First-principles data

formula, symmetry, case, theory, remark, result, expt.
ScNbO4 (scandium orthoniobate), Pnc2, -, PBEsol, doubtful, mh* (harmonic average over directions) 2.771 m0, -
TiWS2Se2, P-6m2, -, HSE06+D3(BJ), -, elastic stiffness constant C44 18.34 GPa; Voigt-Reuss-Hill Poisson ratio ν_VRH 0.241, -
Ag3Pd2, R-3m, -, r2SCAN, -, density ρ 11.00 g/cm³; mean distance to the closest neighbouring atom 2.821 Å; unit-cell edge length a 2.841 Å; c-axis lattice parameter 34.75 Å; mean distance between the palladium site and the 12 closest atoms 2.832 Å, -
TiAl3Co4, Im-3m, -, RPA@PBEsol, doubtful: it includes the strain energy of another functional's geometry, alloy formation enthalpy from the Pm-3m parent compounds TiCo and AlCo -22.85 meV/atom, -
wurtzite gallium monophosphide, P63mc, +1.6% [11-20] uniaxial strain, LDA, -, average volume per atom 20.2 Å3/atom, unstrained GaP (F-43m): volume = 20.24 Å³/atom (diffraction)
Au2MoTa3, Amm2, -, PET-OMat-S (machine-learned potential), doubtful: the cell and its end members may not have kept one structure, alloy formation enthalpy from the Fmmm parent compounds Ta2Au and Mo2Au -34.44 meV/atom, -
AuSbSe2, R-3m, -, r2SCAN, -, ΔHf -0.08 eV atom⁻¹, -
AlCu2, Fm-3m, at the lattice parameters of Au2Al, vdW-DF3-opt2, -, theoretical VBM–CBM gap 0.00 eV, -
In2ZnSr3, P4/mmm, -, PBEsol, -, average volume per atom 30.7 Å3/atom, -
Au3FrS2, P-3m1, -, r2SCAN, without LO-TO splitting, ω_max(Γ) 328 cm^-1, -
In2ZnSc, P4/mmm, -, PET-OMAD-S (machine-learned potential), -, elastic stiffness constant C44 40.50 GPa; Voigt-Reuss-Hill Poisson ratio ν_VRH 0.277; polycrystalline longitudinal elastic wave velocity vl 4.134 km s⁻¹; transverse elastic wave velocity in the polycrystal 2.296 km s⁻¹; θD from elastic constants 281.4 K, -
HfGe, Fm-3m, -, r2SCAN, -, density of states within about 0.2 eV of the Fermi energy 0.218 states/eV per atom; mean Fermi speed 5.773 10⁵ m/s; isotropically averaged Drude plasma energy 3.274 eV; directionally averaged resistivity–mean free path product 29.21 10⁻¹⁶ Ω m², -
BaSeBr, Immm, on the lattice of BaSeI, PBEsol, -, lowest zone-centre optic mode frequency (negative when imaginary) 30.56 cm^-1; mean high-frequency relative permittivity 3.661; directionally averaged long-wavelength refractive index 1.913, -
Cu2CaGeSi, I4mm, -, r2SCAN, -, resistivity ρ at 300 K 9.2 μΩ·cm, -
monoclinic zirconium(IV) molybdate, C2/c, -, evGW@r2SCAN, -, theoretical Eg (direct) 5.330 eV, -
ordered Ge0.5Si0.5O2, P2221, at the lattice parameters of SnSiO4, vdW-DF3-opt1, -, theoretical Eg (direct) 3.800 eV, -
NbW2Sb, P42/mmc, -, PBEsol, -, resistivity ρ at 300 K 19.9 μΩ·cm, -
W2MoN6, C222, -, r2SCAN, -, average volume per atom 20.7 Å3/atom, -
Mg4AlSn, P4/mmm, -, r2SCAN+SOC, -, average volume per atom 25.0 Å3/atom, -
AgFr2AsCl6, Fm-3m, "+2.4% equibiaxial strain in (001), other strain components zero", PBEsol, -, theoretical VBM–CBM gap 1.05 eV, -
HgSn2O2Cl2, C2/m, -, r2SCAN+rVV10, doubtful, mh* (harmonic average over directions) 1.403 m0, -
Sc2SiO5, I41/amd, -, PET-MAD-S 1.6 (machine-learned potential), -, compression modulus 173 GPa, -
GaAgMg2Se4, I-42m, strained +2.25% in shear between [100] and [001], HSE06, -, theoretical Eg (direct) 2.458 eV, -
Na7BiO6, R3, -, LDA, doubtful: it includes the strain energy of another functional's geometry, ΔHf -1.52 eV atom⁻¹, -